Cs3SO4F [P-43m, #215] / vdW-DF2 / atomic volume 23 Å^3/atom
Al2MoTi2 [C2/m, #12] / PET-MAD-S 1.6 (machine-learned potential) / K_0 128 GPa
TaGe2 [I4/mmm, #139] / HISS+SOC / atomic volume 16 Å^3/atom [experimental value: TaGe2 (P6222): volume 15.79 Å³/atom (diffraction)]
ZnWSe4 [C2/c] / LDA / density of states N(E) averaged over approximately E_F ± 0.4 eV 0.307 states/eV per atom